Calculated properties

We ran LDA on cubic MoMnIrGe (space group F-43m) and found that its magnetization M is 0.54 μB per atom. When hexagonal BaAu2 (space group P6/mmm) is calculated with r2SCAN (remark: doubtful), the V/N is 28.3 Å^3/atom. In the lab, it shows a volume of 27.44 Å³/atom (diffraction). When monoclinic NaHSe (sodium hydroselenide) (space group P2_1/m) is calculated with SevenNet-0+D3(BJ) (machine-learned potential), the ΔEf is -0.64 eV/atom. When NaHSe (II, R-3m) is measured, the formation enthalpy is -27.8 kcal/mol. We ran PBEsol+DMFT on trigonal RuIrCo (space group P3m1) (P = 4 GPa) and found that its calculated energy gap is 0.00 eV.